{"formula": "GaLaO9Sr2V2 (110)", "sg": "C2", "xc": "r2SCAN", "surface energy [J/m2]": 1.06}
{"formula": "Ag2BeGeS4", "sg": "I-4", "xc": "time-dependent r2SCAN", "main peak of electron energy loss by TDDFT [eV]": 19.3}
{"formula": "ilmenite-type NiMnO3", "sg": "R-3", "xc": "r2SCAN+U, quasi-harmonic to first order", "mean linear thermal expansion at 300 K by r2SCAN+U [10⁻⁶/K]": 6.9, "mean linear thermal expansion from 300 to 1000 K by r2SCAN+U [10⁻⁶/K]": 8.7, "mean Grüneisen parameter at 300 K by r2SCAN+U": 1.32, "thermal pressure coefficient at 300 K by r2SCAN+U [MPa/K]": 4.12}
{"formula": "κ-gallium sesquioxide", "sg": "Pna21", "xc": "PBEsol", "largest longitudinal piezoelectric stress coefficient [C/m²]": 1.00, "largest longitudinal piezoelectric strain coefficient [pC/N]": 8.2, "largest longitudinal piezoelectric voltage coefficient [mV m/N]": 44.8, "largest piezoelectric shear coefficient [pC/N]": 17.6, "hydrostatic piezoelectric coefficient [pC/N]": 1.3, "largest coupling of a longitudinal thickness vibration [%]": 2.2}
{"formula": "GeOTm", "sg": "R-3m", "case": "gap: G0W0, wavelength: 365, period: 100, width: 30, height: 150", "xc": "r2SCAN with the gap of G0W0@r2SCAN, with independent particles", "film's refractive index n at 365 nm": 3.84, "film's extinction coefficient k at 365 nm": 1.24}
{"formula": "Mo4SiO8", "sg": "F-43m", "xc": "r2SCAN", "volume [Å³/atom]": 10.8}
{"formula": "B2F2O7P2", "sg": "P1", "xc": "r2SCAN, of the electrons alone, at long wavelengths", "birefringence": 0.055, "refractive index": 1.522}
{"formula": "Ca3Hg3Sb4 (calcium mercury antimonide)", "sg": "Cmc21", "xc": "r2SCAN", "theoretical band gap [eV]": 0.00}
{"formula": "LuBiAlTe3 (lutetium bismuth aluminum telluride)", "sg": "P-3m1", "xc": "r2SCAN+D4", "volume [Å³/atom]": 34.3}
{"formula": "lithium selenoindate", "sg": "Fd-3m", "xc": "r2SCAN+rVV10", "bulk modulus [GPa]": 49}
{"formula": "HfZrPt2Ge2 (hafnium zirconium platinum germanide)", "sg": "P-4m2", "case": "(102) surface plane", "xc": "r2SCAN", "remark": "may be polar", "surface energy [J/m2]": 2.06}
{"formula": "copper germanium selenide", "sg": "Pnma", "xc": "HSE06", "formation energy [eV/atom]": -0.32, "observed": "Cu2GeSe3 (Cc): formation enthalpy = -173.9 kJ/mol (powder, 298 K, EMF with a solid Cu+ electrolyte)"}
{"formula": "Ca5Na2S8Si4", "sg": "P-3m1", "xc": "r2SCAN+rVV10", "net magnetic moment [μB/atom]": 0.00}
{"formula": "Cl2CsGaS (101)", "sg": "Immm", "xc": "r2SCAN", "ionization energy [eV]": 5.92}
{"formula": "GeIn2LiSb", "sg": "I212121", "xc": "r2SCAN+rVV10", "theoretical band gap [eV]": 0.00}
{"formula": "CsTlBa2V2O8", "sg": "P21", "xc": "r2SCAN", "lattice thermal conductivity in its best direction at 300 K by the Boltzmann equation in r2SCAN [W/(m K)]": 0.59}